At the DFT-PBE level, the (11-20) surface of Ge5Si (P3m1) (6.0 Å film, hydrogen-capped) shows an ionization energy of 4.67 eV. According to DFT-PBE, Sr$_2$Hf$_7$O$_{16}$ (R$\bar{3}$) has a theoretical widest DOS gap near the Fermi level E$_F$ of 4.437 eV and a theoretical energy of the lowest unoccupied state relative to the highest occupied state of 4.437 eV. According to HSEsol, the Cd$_2$HgS$_2$Te (11$\bar{2}$0) surface (P3m1) (8.6 Å film) has a theoretical bandgap of 1.93 eV. According to DFT (LDA), Y$_2$Ni$_2$SiTe (R3m) has a minimum optical phonon frequency ω$_{min}$ at the Γ point (imaginary modes negative) of 108.0 1/cm. At the DFT-PBEsol level, the (11$\bar{2}$0) surface plane of LiBiO$_3$ (lithium bismuthate) (R$\bar{3}$c) (5.4 Å film) shows a mean nearest-neighbor separation of 1.990 Å, a film thickness t from the outermost nuclear positions of 4.644 Å and a minimum atomic pair distance r$_{min}$ of 1.919 Å. At the DFT (LDA) level, VCoNiSi3 (R3m) (remark: doubtful: it includes the strain energy of another functional's geometry) shows an E$_{form}$ of -0.52 eV per atom. At the DFT-PBE level, the Sb$_2$SeTe$_2$ (010) surface (C2/m) (8.4 Å film) (remark: doubtful: it includes the strain energy of another functional's geometry) shows a surface energy of 0.36 J/m2. At the PBE+D3 level, a Zn-for-In substitution in In$_2$GaAl$_3$N$_6$ (P31m) (1 in 6) (remark: doubtful: it includes the strain energy of another functional's geometry) shows a substitution energy of 0.70 eV. According to DFT-PBEsol, the vacancy-ordered double perovskite cesium hexachlorohafnate (111) surface (11.9 Å film) has an EA of 2.59 eV. According to DFT (r2SCAN), the Ti$_4$AgCu (110) surface (P4/mmm) (6.2 Å film) has a theoretical bandgap of 0.00 eV. At the DFT-PBE level, a neutral missing Zr atom in a sheet of HfZrTiSe$_6$ (36-atom cell) shows a vacuum work function of 5.90 eV. According to DFT-PBEsol, Al4P3As (Amm2) has a mean atomic volume of 21.1 Å3/atom. According to DFT-PBEsol, a S-for-F substitution (site 2 of 4) in CsAs$_4$F$_{13}$ (I$\bar{4}$) (1 in 26) has a cell length a of 10.10 Å, a lattice constant c of 6.488 Å, an avg. dopant–NN distance of 2.254 Å and an atomic volume change ΔΩ/Ω$_0$ of 7.521 %. At the MACE-MPA-0 (machine-learned potential) level, a neutral S vacancy in MoSTe (P-3m1) (under +3% of biaxial strain in the (0001) plane (on the ordered crystal's own axes), 24-atom cell, from the pure elements) (remark: doubtful: it includes the strain energy of another functional's geometry) shows an energy of formation of 2.77 eV. According to revPBE+D3(BJ), Al$_2$Cu (C2/m) (remark: doubtful) has an electronic DOS in a window of about ±0.4 eV centered on the Fermi energy of 0.335 states/eV per atom. At the revPBE level, the (110) surface plane of Mo (molybdenum) (4.4 Å film) (remark: doubtful: it includes the strain energy of another functional's geometry) shows a surface energy of 2.62 J/m2. As measured, Mo (bcc, Im-3m) has a mean surface energy of 2.2 J/m². According to PW91, the (010) surface plane of InSb (indium(III) antimonide) (Pmmn) (17.5 Å film) has an electronic DOS in a window of about ±0.2 eV centered on the Fermi energy of 0.470 states/eV per atom. According to DFT-PBE, a Si-for-Sb substitution in Ga$_4$P$_2$AsSb (R3m) (1 in 4) has a cell length a of 4.016 Å, a lattice constant c of 39.84 Å, an average bond length at the dopant site (4 nearest neighbors) of 2.402 Å and an atomic volume change ΔΩ/Ω$_0$ of -2.380 %. According to DFT (r2SCAN), MnFe$_3$ (Pm$\bar{3}$m) (remark: doubtful) has a θ$_D$ from the mean sound velocity of 642.6 K. At the DFT-PBE level, TaMnSi (P31m) shows an electronic DOS in a window of about ±0.4 eV centered on the Fermi energy of 0.646 states/eV per atom, an electron spin polarization in an energy window around E$_F$ of 20.28 % and a largest atomic spin magnetic moment of 0.825 μB. At the PET-OMat-S (machine-learned potential) level, a neutral Pt vacancy (next to 2 S, 3 Se and 1 Te) in Pt2SSe2Te (Pm) (24-atom cell, from the pure elements) (remark: doubtful: it includes the strain energy of another functional's geometry) shows an energy of formation of 1.75 eV. At the SevenNet-0 (machine-learned potential) level, the MnFeGaAs (001) surface (P2$_1$) (4.7 Å film) shows a surface energy of 0.76 J/m2. According to DFT (LDA), TlInSe$_2$ (thallium indium diselenide) (I4/mcm) has a mean atomic volume of 25.8 Å3/atom. Experiment gives it a volume of 27.77 Å³/atom (diffraction). At the HSEsol level, a free-standing 2D crystal of Janus SnSSe (3 layers) shows a theoretical bandgap of 1.28 eV. When SnSSe (alloy, P-3m1) is measured, the band gap is 1.59 eV (nanostructure, diffuse reflectance). According to DFT (LDA), the (110) surface of LiIn (Pm-3m) (18.9 Å film) (remark: doubtful: it includes the strain energy of another functional's geometry) has a surface energy of 0.63 J/m2. At the revTPSS level, HfTiV$_2$O$_8$ (Pm) shows a largest atomic spin magnetic moment of 0.955 μB. At the TPSS level, the (100) surface of ZnCl2 (Pna21) (9.6 Å film) shows an EA of 3.58 eV. At the DFT-PBE level, a (110)-oriented slab of Ni (nickel) (about 7 Å thick, with Pt for the outermost Ni) shows a vacuum work function of 5.22 eV. According to DFT-PBEsol, an Al-for-C substitution in CaZnC$_2$O$_6$ (R$\bar{3}$) (1 in 8) has a substitution energy of 0.09 eV. According to LAK, a Bi-for-Sn substitution (next to 4 S and 2 Te) in Sn$_2$S$_3$Te (Ima2) (25% Bi) has an electronic DOS in a window of about ±0.4 eV centered on the Fermi energy of 0.222 states/eV per atom. According to DFT-PBE, CdZnO$_2$ (P3m1) (remark: doubtful: the gap is so narrow that the bands may be crossed or inverted) has a theoretical bandgap of 0.03 eV. According to DFT-PBE, a neutral Ti vacancy in TiWC (P3m1) (27-atom cell) has an electronic DOS in a window of about ±0.4 eV centered on the Fermi energy of 0.528 states/eV per atom.